First-principles data

* ScFeAl (No. 38): r2SCAN formation enthalpy -0.37 eV per atom
* BiCo2O6 (P-31m): r2SCAN+U formation enthalpy -0.98 eV per atom
* Na₃VO₄ (No. 31): r2SCAN formation enthalpy -2.34 eV per atom; vs expt.: Na3VO4 (phase not stated): formation enthalpy -1756 kJ/mol (hexagonal)
* MnSb4O12 (P1): r2SCAN+U formation enthalpy -1.53 eV per atom
* PtTe₅ (No. 164): r2SCAN formation enthalpy -0.15 eV per atom
* ThSbTe (No. 129): r2SCAN formation enthalpy -1.22 eV per atom
* NiGe₂ (No. 64): r2SCAN formation enthalpy -0.09 eV per atom
* Sc3NiSn2 (Pnma): r2SCAN+rVV10 formation enthalpy -0.68 eV per atom
* K₂MgSnTe₄ (No. 121): r2SCAN+rVV10 formation enthalpy -0.91 eV per atom
* Ba₃BP₃O₁₂ (No. 73): PBE0 formation enthalpy -2.88 eV per atom
* CuZn₂GaTe₄ (No. 121): r2SCAN+rVV10 formation enthalpy -0.42 eV per atom
* Na₃Tl₄ (No. 166): r2SCAN formation enthalpy -0.16 eV per atom
* BaIn2P2 (P63/mmc): r2SCAN+rVV10 formation enthalpy -0.76 eV per atom
* SrPd₃O₆ (No. 65): r2SCANh formation enthalpy -1.06 eV per atom
* Ta₂Nb₁₀RhAu₃ (No. 47): r2SCAN formation enthalpy -0.17 eV per atom
* Ni₄SnSb₁₂ (No. 204): r2SCAN formation enthalpy -0.06 eV per atom
* spinel Sn₃N₄ (No. 227): r2SCANh formation enthalpy 0.10 eV per atom
* Dy4ZnS2 (Cmcm): r2SCAN formation enthalpy -1.44 eV per atom
* AlTi₄ON₂ (No. 194): r2SCAN formation enthalpy -1.81 eV per atom
* UNiIr₂ (No. 123): r2SCAN formation enthalpy -0.54 eV per atom
* Ge₃SiTe₄ (No. 160): r2SCAN+rVV10 formation enthalpy 0.03 eV per atom
* Bi4SnTe7 (P-3m1): HSE06+D3 formation enthalpy -0.27 eV per atom; vs expt.: formation enthalpy -255.8 kJ/mol (298 K, EMF)
* FeSi2 (Fm-3m): r2SCAN formation enthalpy -0.08 eV per atom; vs expt.: FeSi2 (β-lebeauite, Cmce): formation enthalpy -19.4 kcal/mol (298 K)
* BaIrGe₃ (No. 107): r2SCAN formation enthalpy -0.56 eV per atom
* Ta4W (I4/m): PBEsol formation enthalpy -0.05 eV per atom
* ZnSc4N3 (P63/mmc): r2SCAN formation enthalpy -1.67 eV per atom
* Th₃N₄ (No. 166): HSE06+D3 formation enthalpy -1.79 eV per atom; vs expt.: formation enthalpy -310 kcal/mol (298 K)
* Nd₆RuO₁₂ (No. 148): r2SCAN formation enthalpy -3.11 eV per atom
* La2Zr2O7 (Fd-3m): r2SCANh formation enthalpy -3.84 eV per atom; vs expt.: formation enthalpy -4102 kJ/mol (powder, 298 K, high-temperature oxide melt drop solution calorimetry)
* LaPdGa6 (P4/mmm): r2SCAN formation enthalpy -0.58 eV per atom
* AlGeTe (No. 166): r2SCAN+rVV10 formation enthalpy -0.33 eV per atom
* NaMgBO₃ (No. 12): r2SCAN formation enthalpy -2.62 eV per atom